Simulation summary

Crystal	Symmetry	Case	Functional	Volume per atom [Å³ per atom]	expt.
monoclinic Cl2 F2 Te1	C2/c	-	r2SCAN+D4	24.3	-
KSn2Ta3O10	P4/mmm	-	r2SCAN	14.6	-
orthorhombic In1 S3 Sb1	Pnma	-	HSE06+D3	22.5	-
NaN	I-4m2	-	r2SCAN	14.2	-
tetragonal I2 Sr3 Tl2	I4/mmm	-	r2SCAN+rVV10	35.3	-
tetragonal Br2 Cd1 F8	P4/mcc	-	r2SCAN+rVV10	16.1	-
hexagonal Au1 Ca1 Cs1 Hg3	P6/mmm	-	r2SCAN	31.5	-
CaBCl5	Cm	-	r2SCAN+rVV10	31.2	-
Pa2SnH4	I4/mcm	-	r2SCAN	12.9	-
NbWO2Cl6	Imm2	-	r2SCAN+rVV10	23.2	-
ScNbTe2	P63/mmc	no spin	r2SCAN+rVV10	22.7	-
tetragonal As3 K1 Ni3 O1 Y1	P4/mmm	-	r2SCAN	18.0	-
tetragonal Rb2 S4 Sn1 Zn1	I-4	-	r2SCAN	28.5	-
tetragonal Ba1 Cd2 Mg2	I4/mmm	-	PBEsol	28.4	-
cubic Ba1 Tl3	Pm-3m	-	r2SCAN	33.0	-
Br2O	I41/amd	-	r2SCAN+D4	24.0	-
orthorhombic Se4 Zr3	Cmmm	-	PBEsol	21.5	-
Ni3TlIn2	P6/mmm	-	r2SCAN+rVV10	17.1	-
rhombohedral CsGeBr3	R3m	-	r2SCAN+rVV10	34.7	-
NaAl2Si2	P-3m1	-	r2SCAN	21.4	-
rhombohedral Bi2 Na4 Sr1	R-3m	-	r2SCAN+rVV10	31.0	-
triclinic Hg1 S3 Sb1	P-1	-	r2SCAN+rVV10	24.4	-
orthorhombic As1 La1 Te1	Pnma	-	r2SCAN+D4	28.6	volume = 28.05 Å³/atom (153 K, diffraction)
orthorhombic Dy1 O6 Pb2 Ta1	Imm2	-	r2SCAN	15.8	-